LuHAt2 (P63/mmc) by rVV10 → lattice constant a 4.019 Å, cell length c 15.88 Å, mass per unit volume 8.909 g cm⁻³, mean distance to the closest neighbouring atom 2.762 Å
CsErS2 (R-3m, rhombohedral) by DFT (PBEsol) → lattice constant a 4.039 Å, cell length c 23.54 Å, mass per unit volume 5.457 g cm⁻³, mean distance to the closest neighbouring atom 2.901 Å, distance from cesium to the closest atom in its first coordination shell 3.427 Å, largest Cs–ligand distance in the first coordination shell 3.427 Å [experiment: a = 4.039, c = 24.017 Å]
Al3BNP3 (Cm, monoclinic), at 2 GPa by HSE06 hybrid DFT → lattice constant a 11.62 Å, cell length b 3.472 Å, cell length c 6.123 Å, mass per unit volume 2.703 g cm⁻³, mean distance to the closest neighbouring atom 1.970 Å, distance from boron to the closest atom in its first coordination shell 1.601 Å
ScZr4Mg (Cmmm, orthorhombic) by r2SCAN meta-GGA → lattice constant a 4.703 Å, cell length b 14.74 Å, cell length c 4.050 Å, mass per unit volume 5.136 g cm⁻³, mean distance to the closest neighbouring atom 3.068 Å
ZrCl4 (I-42m) by HSE06+D3 → lattice constant a 5.646 Å, cell length c 11.00 Å, mass per unit volume 2.208 g cm⁻³, mean distance to the closest neighbouring atom 2.317 Å, distance from chlorine to the closest atom in its first coordination shell 2.317 Å, largest Cl–ligand distance in the first coordination shell 2.317 Å [experiment: ZrCl4 (P2/c): density = 2.8 g/cm³ (specific gravity)]
AlBN2 (P-4m2, tetragonal), biaxially strained by +0.75% in the (110) plane by r2SCAN meta-GGA → lattice constant a 2.803 Å, cell length c 4.143 Å, mass per unit volume 3.359 g cm⁻³, mean distance to the closest neighbouring atom 1.700 Å, distance from aluminum to the closest atom in its first coordination shell 1.841 Å, largest Al–ligand distance in the first coordination shell 1.841 Å
MgZn5Se4Te2 (P31m) by r2SCAN meta-GGA → lattice constant a 7.172 Å, cell length c 6.804 Å, mass per unit volume 5.053 g cm⁻³, mean distance to the closest neighbouring atom 2.497 Å, avg. distance from Zn to its 4 NNs 2.531 Å
As2O3 (P31c), at 2.5 GPa by r2SCAN meta-GGA → lattice constant a 7.587 Å, cell length c 5.538 Å, mass per unit volume 4.761 g cm⁻³, mean distance to the closest neighbouring atom 1.799 Å, distance from oxygen to the closest atom in its first coordination shell 1.793 Å, largest O–ligand distance in the first coordination shell 1.855 Å [experiment: As2O3 (arsenolite, Fd-3m) at ambient pressure: density = 3.87 g/cm³ (298 K, X-ray density)]
Nb3Te2 (I4/mmm), -1% biaxial strain in the (001) plane by r2SCAN+D3(BJ) → lattice constant a 3.457 Å, cell length c 18.39 Å, mass per unit volume 8.067 g cm⁻³, mean distance to the closest neighbouring atom 2.867 Å, distance from tellurium to the closest atom in its first coordination shell 2.865 Å, largest Te–ligand distance in the first coordination shell 3.007 Å
MgCd3O4 (P-43m) by r2SCAN meta-GGA → lattice constant a 4.938 Å, mass per unit volume 5.870 g cm⁻³, mean distance to the closest neighbouring atom 2.061 Å
tetragonal lead titanate (P4mm, tetragonal) by r2SCAN meta-GGA → lattice constant a 3.868 Å, mass per unit volume 7.722 g cm⁻³, mean distance to the closest neighbouring atom 1.995 Å, distance from lead to the closest atom in its first coordination shell 2.498 Å, largest Pb–ligand distance in the first coordination shell 2.802 Å [experiment: a = 3.9, c = 4.142 Å (tetragonal perovskite, 298 K, X-ray powder diffraction), density = 7.94 g/cm³ (tetragonal, calculated from crystal structure)]
PtCuPS2 (Cmc21, orthorhombic) by r2SCAN meta-GGA → lattice constant a 3.684 Å, cell length b 15.70 Å, cell length c 5.735 Å, mass per unit volume 7.081 g cm⁻³, mean distance to the closest neighbouring atom 2.217 Å, avg. distance from P to its 4 NNs 2.312 Å